First-principles data

formula, space group, case, method, remark, result, expt.
HfS₂ (hafnium disulfide), P6₃mc, "isolated sheet, layer number N = 1", PBE+D3(BJ), -, electron affinity 5.1 eV, -
InGaSeTe, -, isolated sheet, PBE, doubtful, ionization potential 5.1 eV, -
rutile SnO2, P42/mnm, "(100) surface, 11.9 Å film", PBEsol, -, surface energy σ 1.3 J/m², -
AuCu3-type YSn3, Pm-3m, "(111) surface, 8.1 Å film", PW91, -, E_vac − EF 4.0 eV, -
SnGeSSe₃, -, "Al dopant on a Ge site in a sheet, 25% Al substitution", LDA, doubtful, E_vac − EF 6.1 eV, -
ordered Ge₀.₂₅Si₀.₇₅, Fmm2, "(100) surface, film thickness: 5.8 Å, termination: H", PET-OMAD-S (machine-learned potential), -, surface energy γ relative to the bulk crystal and gas-phase H₂ 0.203 J/m², -
ZnCdC2O6, R-3, "neutral Zn-on-Cd antisite, 40-atom cell, from the pure elements", MACE-MPA-0 (machine-learned potential), -, formation enthalpy -0.1 eV, -
TiHfCN, R3m, "B dopant on a C site, 1 out of 7", PBEsol, -, N(E) within ~0.4 eV of EF 0.283 states/eV per atom, -
Ca4P2O, I4/mmm, "(100) surface, 11.1 Å film", PBEsol, -, nearest-neighbor distance averaged over all atoms 2.495 angstrom; distance between the top and bottom atomic planes of the slab 9.385 angstrom; minimum atomic pair distance r_min 2.229 angstrom, -
TiSiO₄ (titanium orthosilicate), Imm2, "(110) surface, 14.6 Å thick", rigid-ion Morse (force field), -, surface energy σ 1.3 J/m², -
SnSi₂, C2/m, "(100) surface, film thickness: 6.2 Å, termination: H", PBE, -, electron affinity 3.8 eV, -
3R-molybdenum disulphide, -, "isolated sheet, 2L", PBE+D3(BJ), doubtful, ionization potential 5.3 eV, "MoS2 (2H monolayer, P63/mmc): ionisation energy 6.02 eV (monolayer, UPS)"
AsP, C2, "isolated sheet, layer number N = 1", PBE+D3, -, ionization potential 4.5 eV, -
MoP₄ (molybdenum tetraphosphide), C2/c, -, LDA, doubtful: it includes the strain energy of another functional's geometry, heat of formation -0.4 eV/atom, -
Pb5Se4Te, R-3m, "(11-20) surface, 6.5 Å film", PBEsol, -, E_vac − EF 4.4 eV, -
Mn₂As (dimanganese arsenide), -, "film, in (100) orientation,, approximately 7 Å thick, with Fe on the outermost Mn sites", PBEsol, -, total magnetic moment per atom 1.7 Bohr magnetons per atom, -